DFT results

Pb2ZrTiN4 in P4mm, on the lattice of Ba2ZrTiN4 by DFT (r2SCAN) -> theoretical smallest valence-to-conduction band gap at the same k-point 0.726 eV
trigonal LaLiCdAs2 in No. 156 by DFT-LDA -> theoretical smallest valence-to-conduction band gap at the same k-point 0.824 eV
tetragonal Zn5SeTe4 in No. 82, on the lattice of Zn5STe4 by hybrid DFT (HSE06) -> theoretical smallest valence-to-conduction band gap at the same k-point 2.287 eV, median energy of optical excitations 5.634 eV
scheelite-type PbWO4 in I41/a by TASK -> theoretical smallest valence-to-conduction band gap at the same k-point 4.170 eV [lab value: optical gap 4.3 eV (exciton peak from polarized reflectivity)]
monoclinic Rb2Ge2Se5 in No. 14, on the lattice of K2Ge2Se5 by hybrid DFT (HSE06) -> theoretical smallest valence-to-conduction band gap at the same k-point 3.017 eV
cubic ScGaBr6 in No. 225, on the lattice of YGaBr6 by hybrid DFT (HSE06) -> theoretical smallest valence-to-conduction band gap at the same k-point 1.217 eV
monoclinic barium orthosilicate in No. 11, -3.6% biaxial strain in the (100) plane, other dimensions held by r2SCAN-L -> theoretical smallest valence-to-conduction band gap at the same k-point 5.085 eV
ZnTe in P6422, -3.6% biaxial strain in the (11-20) plane, other dimensions held by M05 -> theoretical smallest valence-to-conduction band gap at the same k-point 2.190 eV [lab value: unstrained ZnTe (F-43m): band gap 2.3 eV (bulk)]
cubic boron arsenide by GW (G₀W₀@PBE) -> theoretical smallest valence-to-conduction band gap at the same k-point 4.148 eV [lab value: smallest direct gap 4.12 eV (zinc blende, 300 K, spectroscopic ellipsometry)]
monoclinic Nb2Br7Cl in No. 8 by PBE0-1/3 -> theoretical smallest valence-to-conduction band gap at the same k-point 3.137 eV
18R-tin diselenide by rev-vdW-DF2 -> theoretical smallest valence-to-conduction band gap at the same k-point 0.657 eV [lab value: SnSe2 (CdI2 type, P-3m1): smallest direct gap 1.97 eV (single crystal, 77 K, allowed direct transitions, optical absorption edge)]
CaN6 in P21/m by SOGGA11-X -> theoretical smallest valence-to-conduction band gap at the same k-point 6.567 eV
chalcopyrite magnesium silicon nitride by HSE06@PBE -> theoretical smallest valence-to-conduction band gap at the same k-point 4.975 eV [lab value: MgSiN2 (Pna21): smallest direct gap 6.35 eV (film, optical transmittance)]
In3GaS4 in Cm, +1% biaxial strain in the (100) plane by TPSSh -> theoretical smallest valence-to-conduction band gap at the same k-point 1.379 eV
rock-salt ZnO in Fm-3m, -1.5% uniaxial strain along [001] by LDA+U -> theoretical smallest valence-to-conduction band gap at the same k-point 3.318 eV [lab value: unstrained ZnO (P63mc): band gap 3.3 eV (298 K)]
monoclinic C8H7SbS2 in No. 4 by HSE06+D3 -> theoretical smallest valence-to-conduction band gap at the same k-point 1.914 eV